Calculated properties

When monoclinic MgV2O6 [#12] is calculated with r²SCAN, the calculated direct band gap is 3.129 eV.

When tetragonal ZnTl2SnAs4 [#121] (fixed ZnIn2SnAs4 cell) is calculated with PET-OMat-S (machine-learned potential) (remark: without LO-TO splitting), the highest optical phonon frequency at Γ is 217 1/cm.

When tetragonal Lu2Hf2O5Se2 [#139] is calculated with MACE-MPA-0 (machine-learned potential), the elastic constant C44 is 40.35 GPa, the Poisson's ratio (Voigt–Reuss–Hill average) is 0.316, the aggregate compressional wave velocity VP is 4.972 km/s, the polycrystalline transverse sound velocity is 2.579 km/s and the Debye temperature ΘD from the average sound velocity is 334.6 K.

We ran PBEsol on triclinic ordered CdAl0.75Ga0.25AsO [#1] and found that its lowest ω_opt(Γ) (< 0 if imaginary) is 49.12 1/cm.

We ran PET-MAD-S 1.6 (machine-learned potential) on orthorhombic NbVO5 [#31] (+1.6% (001) biaxial strain) and found that its volume per atom is 13.4 Å^3/atom.

We ran TM on hexagonal CaYPd4Ga2 [#187] and found that its near-Fermi-level density of states (DOS, window half-width ≈ 0.2 eV) is 0.523 states/eV per atom.

We ran HISS on trigonal ZrW2O8 [#164] and found that its calculated direct band gap is 5.909 eV. Experimentally, ZrW2O8 (P213) has a band gap of 4.0 eV.

When tetragonal BaRhIrAl2 [#119] (fixed BaRhIrSn2 cell) is calculated with PBEsol, the phonon resistivity ρph perpendicular to c at T = 300 K is 39.24 μΩ cm, the c-axis ρe-ph at 300 K is 86.46 μΩ cm, the electron-phonon coupling constant λ is 0.366 and the electronic MFP λe (T = 300 K) is 8.142 nm.

When monoclinic ordered InSe0.75S0.25 [#6] is calculated with HSE06+D3(BJ), the calculated band-gap energy is 1.25 eV.

When tetragonal Ag2GaBTe4 [#82] is calculated with PBEsol, the calculated band-gap energy is 0.75 eV.

When tetragonal ordered Cs1.5Rb0.5Se [#115] is calculated with PET-OMAD-S (machine-learned potential), the G_VRH is 4.48 GPa, the Young's modulus E in the Hill approximation is 12.18 GPa, the elastic constant C11 is 19.36 GPa, the elastic constant C12 is 13.07 GPa, the elastic constant C13 is 10.41 GPa and the elastic constant C33 is 23.03 GPa.

When tetragonal Mo5IrAl2 [#115] is calculated with LDA, the near-Fermi-level density of states (DOS, window half-width ≈ 0.2 eV) is 0.646 states/eV per atom.

We ran DD-RSH-CAM on β-PbO [#57] and found that its calculated band-gap energy is 3.38 eV. Experimentally, it has a band gap of 2.7 eV (at an unstated temperature).

We ran PBEsol+D3 on tetragonal Li2BeSnS4 [#82] (fixed Li2BeSnSe4 cell) and found that its calculated band-gap energy is 2.22 eV.

When monoclinic ordered In0.4Al0.6As0.8Sb0.2 [#8] (fixed In2Al3P4Sb cell) is calculated with PBEsol, the calculated direct band gap is 1.167 eV.

We ran PBEsol on tetragonal Na2BaSiSe4 [#121] and found that its elastic constant C44 is 11.50 GPa.